Formula; Space group; Theory; Average volume per atom [Å3/atom]; measured
lutetium monotelluride; F-43m, cubic; PET-OMat-S (machine-learned potential); 38.6; LuTe (Fm-3m): volume 26.48 Å³/atom (diffraction)